Within HSE06, the (110) surface of Hf3Pd5 (P4/mmm) (4.8 Å film) is found to have a calculated band gap of 0.00 eV.
The (101) surface plane of VCo3Ga2 (P4/mmm) (thickness t = 10.4 Å) was studied in HSE06, where its calculated band gap equals 0.00 eV.
A (110)-oriented slab of Zr2TaFe (thickness ≈ 9 Å) was studied in r²SCAN, where its calculated band gap equals 0.00 eV.
Within PBEsol, the (110) surface of Au3Cu (Pmmm) (6.1 Å film) is found to have a calculated band gap of 0.00 eV. When bulk Au3Cu (ordered L1_2, Pm-3m) is measured, the band gap is 0 eV (metallic, no gap).
The (10-10) surface plane of Al5Si (P-62m) (thickness t = 12.7 Å) was studied in HSE12s, where its calculated band gap equals 0.00 eV.
The (001) surface plane of Ti2Mo (I4/mmm) (thickness t = 4.7 Å) was studied in PBEsol, where its calculated band gap equals 0.00 eV.
Within PBEsol, tetragonal yttrium niobate (I4_1/a) is found to have a calculated band gap of 3.85 eV. Measurements on YNbO4 (monoclinic fergusonite, C2/c) find a band gap of 4.56 eV (powder, 300 K, diffuse reflectance).
Within r²SCAN0, Cs2RuF2I2Br2 (Fmmm) is found to have a calculated band gap of 2.79 eV.
The (100) surface plane of LaRh2P2 (I4/mmm) (thickness t = 6.2 Å) was studied in HSE06, where its calculated band gap equals 0.00 eV.
Within HSE06, the (100) surface plane of PtNi2Cu5 (I4/mmm) (thickness t = 9.0 Å) is found to have a calculated band gap of 0.00 eV.
Within PBEsol, the (100) surface plane of TaRhNiCu (I-4m2) (thickness t = 5.7 Å) is found to have a calculated band gap of 0.00 eV.
SrMoNiP2 (I-4m2) was studied in PBEsol+SOC, where its calculated band gap equals 0.00 eV.
Al3Ga2N3As2 (C2) was studied in PBE0, where its calculated band gap equals 2.69 eV.
The (010) surface plane of HgSnS (P2_1/m) (thickness t = 11.9 Å) was studied in PBEsol (remark: doubtful: the gap is so narrow that the bands may be crossed or inverted), where its calculated band gap equals 0.09 eV.
A 2D slab of mercury selenide (HgSe) (Pnma) (3 ML) was studied in HSE06+D3, where its calculated band gap equals 1.18 eV. In the lab, bulk HgSe (F-43m) shows a band gap of 0.0 eV (zero-gap material).
The (001) surface of NbIr (P21/m) (4.9 Å film) was studied in r²SCAN, where its calculated band gap equals 0.00 eV. When bulk NbIr (phase not stated) is measured, the band gap is 0 eV (a metal, no gap).
ScRu4Sn6 (I-42m) was studied in r²SCAN+D3(BJ), where its calculated band gap equals 0.00 eV.
A (100)-oriented slab of BaAgSb (roughly 7 angstroms thick, using the ordered phase's crystallographic axes) was studied in HSE06, where its calculated band gap equals 0.00 eV.
Within r²SCAN, La3Ag3In (P-1) is found to have a calculated band gap of 0.00 eV.
zinc diphosphide (ZnP2) (Pna2_1) was studied in PBEsol, where its calculated band gap equals 1.34 eV. In the lab, ZnP2 (β) shows a band gap of 1.6 eV (single crystal, direct, forbidden transition, E perpendicular to c, optical absorption).
The (100) surface of Rb2AgAuH6 (I4/mmm) (11.7 Å film) was studied in HISS, where its calculated band gap equals 3.72 eV.
Within HSE06, the (11-20) surface plane of MgAs2O6 (P-31m) (thickness t = 9.6 Å) is found to have a calculated band gap of 4.10 eV.
Within HSE03, a 2D slab of TiMo4S8Se2 (Cm) (2 ML) is found to have a calculated band gap of 0.00 eV.
Within HSEsol, the (100) surface of Ni6SnTeSe (I4mm) (3.7 Å film) is found to have a calculated band gap of 0.00 eV.